Computed values

DFT (PBEsol) gives SmO in Fm-3m (at 12 GPa) a density of states within about 0.2 eV of the Fermi level of 3.469 states/eV per atom, a mean Fermi velocity of 0.678 10⁵ m/s, a spin polarisation near the Fermi level of 95.19 % and a largest spin moment on one atom of 5.570 μB. DFT (PBEsol) gives CaZrO3 in P4mm, #99 a volume of 14.0 Å³ per atom. As measured, CaZrO3 (Pm-3m) has a volume of 12.99 Å³/atom (diffraction). HSE06 hybrid DFT gives PbSbCl in P3m1 a calculated band gap of 0.00 eV. DFT (PBE) predicts that VSi4C5 in Imm2, #44 has a net magnetic moment of 0.10 μB per atom. PET-OMat-S (machine-learned potential) predicts that Cd3ZnTe4 in P3m1, #156 has a bulk modulus of 36 GPa. DFT (PBEsol) gives Sn2Ge5Si in P3m1, #156 (under +3.38% shear between [11-20] and [1-100]) an energy relative to the unstrained cell of 3.307 meV/atom and a shear stress of 1.206 GPa. PET-OMat-S (machine-learned potential) gives NiIn3 in P6_3/mmc, #194 (remark: doubtful: it relaxed to a cell whose proportions differ from the given one's by over 8%) a lowest optical phonon at the zone centre (negative if imaginary) of 33.36 cm⁻¹. MACE-MPA-0 (machine-learned potential) predicts that ZrSiO4 in Pmma, #51 has a formation energy of -3.05 eV per atom. As measured, ZrSiO4 (I41/amd) has a formation enthalpy of -2024 kJ/mol (298 K, NIST-JANAF thermochemical tables).